ordered Hf0.25Zr0.75Se2 [R-3m], strained +5.4% in shear between [0001] and [1-100] by WC => average DOS within approximately ±0.4 eV of the Fermi level 0.404 states/eV per atom
NiSi [P4/mmm] by RPBE => average DOS within approximately ±0.4 eV of the Fermi level 0.367 states/eV per atom
Li2CaSi [P4/mmm], P4/mmm atomic arrangement with 33% mixed pairs by DFT (PBE) (remark: doubtful) => average DOS within approximately ±0.4 eV of the Fermi level 0.532 states/eV per atom
NbRu2IrO8 [Imm2], P = 2.5 GPa by DFT (r2SCAN) => average DOS within approximately ±0.4 eV of the Fermi level 0.457 states/eV per atom
ordered Sn0.75Si0.75Ge0.5C [P3m1] by DFT (r2SCAN) => average DOS within approximately ±0.4 eV of the Fermi level 0.124 states/eV per atom
W2ReO9 [Cmmm], +0.75% uniaxial strain along [100] by DFT (PBE) (remark: doubtful) => average DOS within approximately ±0.4 eV of the Fermi level 0.155 states/eV per atom
Ga6NP3Sb2 [P3m1], cell parameters taken from In6NP3Sb2 by DFT (r2SCAN) => average DOS within approximately ±0.4 eV of the Fermi level 0.117 states/eV per atom
RuRhCo2Al4 [Pmm2], +1.6% uniaxial strain along [010] by DFT (PBEsol) => average DOS within approximately ±0.4 eV of the Fermi level 0.410 states/eV per atom, E_strained − E_unstrained 2.982 meV/atom, uniaxial stress (+ tensile, − compressive) 4.926 GPa
ordered PbGe2.5Si2.5 [P3m1] by DFT (r2SCAN) => average DOS within approximately ±0.4 eV of the Fermi level 0.083 states/eV per atom
SnGe2 [P3m1] by PW91 => average DOS within approximately ±0.4 eV of the Fermi level 0.114 states/eV per atom
La2PbSnS6 [P21/c], -3.6% [100] uniaxial strain by DFT (PBEsol) => average DOS within approximately ±0.4 eV of the Fermi level 0.220 states/eV per atom, E_strained − E_unstrained 4.820 meV/atom, uniaxial stress (+ tensile, − compressive) -1.692 GPa
Ni5AgIn6 [Pmmm] by DFT (r2SCAN) => average DOS within approximately ±0.4 eV of the Fermi level 0.502 states/eV per atom
MgMn6Sn6 [P6/mmm] by DFT (PBEsol) => average DOS within approximately ±0.4 eV of the Fermi level 0.610 states/eV per atom, degree of spin polarisation around EF -29.24 %, maximum spin magnetic moment on a single atom 2.291 μB; vs expt.: ordered moment 2.32 μB (powder, for Mn, 2 K, neutron diffraction)
ordered RuGe0.125Si0.875 [Cm] by DFT (PBEsol) => average DOS within approximately ±0.4 eV of the Fermi level 0.654 states/eV per atom
ordered Zr0.5Ti4.5Ge3 [Amm2] by DFT (r2SCAN) => average DOS within approximately ±0.4 eV of the Fermi level 0.665 states/eV per atom
La7Ni3 [P63mc], strained +3% in shear between [11-20] and [0001] by DFT (PBEsol) => average DOS within approximately ±0.4 eV of the Fermi level 1.091 states/eV per atom, E_strained − E_unstrained 1.080 meV/atom, shear stress 0.419 GPa